Formula; Symmetry; Case; Method; Remark; Result; experiment
Sc4InGaN6; P2/m; -; DFT-HSE06; -; "lattice constant a 5.509 Å; lattice constant b 3.179 Å; lattice constant c 7.665 Å; density 5.546 g/cm³; mean distance to the nearest neighbour 2.212 Å; β of the conventional cell 90.05 °"; -
Li2ZnSc2Se4S; Cm; -; DFT-r2SCAN; -; formation energy -1.5 eV/atom; -
CaRh2TlSi; I4mm; at 5 GPa; optB86b-vdW; -; density of states within about 0.2 eV of the Fermi level 0.399 states/eV per atom; -
GaAlSb2; R3m; -; DFT-HSE06; -; "lattice constant a 4.352 Å; lattice constant c 42.65 Å; density 4.846 g/cm³; mean distance to the nearest neighbour 2.663 Å"; -
MgZn4Se3Te2; R3m; under biaxial strain of -2% in the (0001) plane; r²SCAN+rVV10; -; calculated smallest direct gap 1.043 eV; -
NbRuO4; Cmmm; -; DFT-HSE06; doubtful: the cells may be in different spin or electronic states, so their differences needn't come from the stated change; density of states within about 0.2 eV of the Fermi level 0.253 states/eV per atom; -
BaCdPt2Ga; I-4m2; -; HSEsol; without LO-TO splitting; highest zone-center phonon 168 cm-1; -
GeBiTe3; R-3; +4.5% uniaxial strain along [1-100], other dimensions held; rVV10; -; "energy relative to the unstrained cell 11.62 meV/atom; uniaxial stress, positive in tension 2.274 GPa"; -
Ca3SeSi3; Cmmm; -; DFT-PBEsol; -; volume 30 Å³/atom; -
wurtzite CdSe; P63mc; +2% biaxial strain in the (10-10) plane, other dimensions held; Stillinger-Weber (force field); -; lowest optical phonon at the zone centre (negative if imaginary) 72.21 cm⁻¹; -
TiV2Si2C5; P3m1; -; DFT-r2SCAN; without LO-TO splitting; highest zone-center phonon 807 cm-1; -
LaFeF6; Fm-3m; -1.6% biaxial strain in the (110) plane; SCAN; -; magnetic moment 0.6 μB/atom; -
HgMg3STe3; Amm2; -; vdW-DF2; -; hole mass (harmonic mean over directions) 0.199 m_e; -
B2Al2NP3; C2; -; mBJ; -; hole mass (harmonic mean over directions) 0.389 m_e; -
Lu10CuAu; I4/mmm; uniaxial [001] strain of +2.4%; DFT-PBEsol; -; "density of states within about 0.4 eV of the Fermi level 1.244 states/eV per atom; energy relative to the unstrained cell 2.644 meV/atom; uniaxial stress, positive in tension 1.485 GPa"; -
half-Heusler ZrPtSn; -; -; DFT-r2SCAN; -; formation energy -1.2 eV/atom; -
HfNbPtS6; P3m1; using the HfTiPtS6 cell parameters; DFT-HSE06; -; density of states within about 0.2 eV of the Fermi level 0.187 states/eV per atom; -
Ir3Li; P4/mmm; -; v2-sregTM; -; mean Fermi velocity 4.679 10⁵ m/s; -
NbFePt2; P4/mmm; -; PBEsol+DMFT; -; "largest lasting moment of a d shell in the paramagnet 1.186 μB; largest instantaneous moment of a d shell 2.125 μB; mass enhancement of the quasiparticles 2.321"; -
Hf2ZrCN2; P3m1; +1.5% uniaxial strain along [11-20]; SevenNet-l3i5 (machine-learned potential); -; volume 12 Å³/atom; -
CuInSe2; P-4m2; -3% biaxial strain in the (001) plane; rSCAN; -; volume 24 Å³/atom; unstrained CuInSe2 (I-42d): volume 24.29 Å³/atom (diffraction)
HgGaAlS3Se; P1; under biaxial strain of -2% in the (010) plane; DFT-HSE06; -; calculated band gap 2.5 eV; -
MnCdZnO3; P-3m1; on the lattice of MgCdZnO3; PBEsol+SOC; -; magnetic moment 0.8 μB/atom; -
Sr3Mg2As4; C2/m; -; DFT-r2SCAN; -; volume 27 Å³/atom; -
Ta2CrRu; P4/mmm; -; DFT-PBEsol; -; volume 15 Å³/atom; -
Sc6CuAuIn4; I4/mmm; -; SG4; -; density of states within about 0.4 eV of the Fermi level 0.826 states/eV per atom; -
Pt3Ag2; C2/m; -; DFT-HSE06; -; volume 16 Å³/atom; -
Ga2Sc2AlN5; R3m; pressure: 3 GPa; DFT-PBEsol; -; static dielectric constant 45; -
Sr2BeAs2; Cmc21; -; HSEsol; -; volume 26 Å³/atom; -
EuGe2-type BaSi2; -; -; HSE12; -; volume 25 Å³/atom; volume 25.20 Å³/atom (diffraction)
CaMg2Au2; I4/mmm; -; DFT (LDA); -; volume 21 Å³/atom; -
MoAgPt; I4mm; -; DFT-r2SCAN; -; formation energy 0.0 eV/atom; -